Crystal  Space group  Case  Functional  Remark  Result  measured
YAg2Zn2  #139  -  DFT-PBEsol  -  bulk modulus 91 GPa  -
Ti6PdSb  Pm-3  -  DFT-HSE06  -  near-Fermi-level density of states (DOS, window half-width ≈ 0.2 eV) 0.636 states/eV per atom  -
Ga2SSe2  #9  -  DFT-r2SCAN  -  a 11.61 Å; b 6.630 Å; lattice constant c 7.375 Å; ρ 4.490 g/cm^3; β (conventional cell) 120.9 °  -
Be2SSe  I-42d  -0.8% uniaxial strain along [100]  DFT-r2SCAN  -  lattice constant c 10.06 Å; ρ 3.403 g/cm^3; average nearest-neighbor distance ⟨d_NN⟩ 2.146 Å; minimum distance from Be to its nearest neighbors 2.119 Å; maximum first-shell bond length around beryllium 2.225 Å; mean transverse normal strain 0.230 %  -
Cu3Cd  #221  -  optB88-vdW  doubtful  mean carrier speed at the Fermi energy 11.31 10⁵ m/s  -
AsBi3P2  Cm  -  DFT (LDA)  doubtful: the cell and its end members may not have kept one structure  AsP5–AsBi5 mixing energy (Cm endmembers as reference) 95.13 meV/atom  -
IrCu2  Immm  -  DFT-PBEsol  -  bulk modulus 226 GPa  -
ZrSn2S2Se4  P3m1  -  HSE06+D3(BJ)  -  minimum optical phonon frequency ω_min at the Γ point (imaginary modes negative) 25.45 cm⁻¹  -
Zr6GaSb  #200  -  DFT-r2SCAN  -  near-Fermi-level density of states (DOS, window half-width ≈ 0.2 eV) 1.229 states/eV per atom  -
RuRh4Co5  #123  -  PBEsol+SOC  -  net magnetization 1.40 μ_B/atom  -
SrNiF6  R-3m  at 4 GPa  DFT-HSE06  -  minimum optical phonon frequency ω_min at the Γ point (imaginary modes negative) -53.07 cm⁻¹  -
Ta2NbWCu2  #65  -  DFT-PBEsol  without LO-TO splitting  highest optical phonon frequency at Γ 240 cm⁻¹  -
In2Ga3P4Sb  #160  -0.8% biaxial strain in the (0001) plane  PET-MAD-S 1.6 (machine-learned potential)  -  E_strained − E_unstrained 1.405 meV/atom; average in-plane stress (tensile positive) -1.159 GPa  -
FeSi-type CrSi  -  -  vdW-DF3-opt2  -  near-Fermi-level density of states (DOS, window half-width ≈ 0.2 eV) 1.061 states/eV per atom  -
HfSc3Ta4Ga4  I4mm  -  WC  doubtful: it includes the strain energy of another functional's geometry  formation energy from the elements -0.36 eV/atom  -
RbAu2AsSe4  I222  at 1.5 GPa  TASK  -  theoretical smallest valence-to-conduction band gap at the same k-point 1.246 eV  -
HfTa2VC2  #6  -  DFT-PBEsol  without LO-TO splitting  highest optical phonon frequency at Γ 690 cm⁻¹  -
Sc2SbSe  #187  -  DFT (LDA)  -  single-crystal elastic constant C13 65.97 GPa; single-crystal elastic constant C33 158.6 GPa; single-crystal elastic constant C44 74.55 GPa; isotropic Poisson ratio (VRH) 0.250; longitudinal sound velocity v_l (polycrystalline) 5.208 km/s; polycrystalline transverse sound velocity 3.006 km/s  -
LiMgTlF4  I4mm  -  SevenNet-l3i5 (machine-learned potential)  -  minimum optical phonon frequency ω_min at the Γ point (imaginary modes negative) 16.44 cm⁻¹  -
NbNi5  #216  at 4 GPa  DFT-PBEsol  without LO-TO splitting  highest optical phonon frequency at Γ 475 cm⁻¹  -
LaYSeS  #160  -  DFT-r2SCAN  -  a 4.080 Å; lattice constant c 20.56 Å; ρ 5.695 g/cm^3; average nearest-neighbor distance ⟨d_NN⟩ 2.831 Å  -
NbAl4  #166  -  DFT-HSE06  -  minimum optical phonon frequency ω_min at the Γ point (imaginary modes negative) 89.28 cm⁻¹  -
AlNi2Cu3  P6/mmm  -  HSE12s  -  minimum optical phonon frequency ω_min at the Γ point (imaginary modes negative) -107.6 cm⁻¹  -
NaLuPoTe  #160  1 + 1 superlattice  DFT-r2SCAN  -  direction-averaged optical dielectric constant 7.140; zero-frequency electronic refractive index (directional average) 2.672  -
Ti2Fe3P2  #160  -  DFT-HSE06  -  atomic volume 11.7 Å3/atom  -
Y2HfIn2  #71  -  LAK  doubtful: it includes the strain energy of another functional's geometry  formation energy from the elements -0.27 eV/atom  -
Ca4NSbTe  Cmcm  -  DFT-HSE06  -  theoretical energy band gap 1.41 eV  -
Hg3As2I2  C2/m  at 3 GPa  DFT (LDA)  -  atomic volume 26.7 Å3/atom  -
ZrS3  #11  -3% uniaxial strain along [010]  GFN1-xTB (tight binding)  doubtful: it relaxed to a cell whose proportions differ from the given one's by over 8%; without LO-TO splitting  highest optical phonon frequency at Γ 483 cm⁻¹  unstrained ZrS3 (P21/m): highest zone-centre phonon = 529 cm⁻¹ (298 K, Ag mode, Raman)
Cd4SeTe3  Pm  -1% biaxial strain in the (001) plane  DFT-r2SCAN  -  E_strained − E_unstrained 1.320 meV/atom; average in-plane stress (tensile positive) -0.630 GPa  -
SC16 GaAs  -  -  DFT-r2SCAN  without LO-TO splitting  highest optical phonon frequency at Γ 253 cm⁻¹  GaAs (F-43m): highest zone-centre phonon = 269.1 cm⁻¹ (polycrystal, 295 K, micro-Raman)
Hg2Zn2Se3Te  Cm  -2.4% biaxial strain in the (001) plane  Stillinger-Weber (force field)  without LO-TO splitting  highest optical phonon frequency at Γ 313 cm⁻¹  -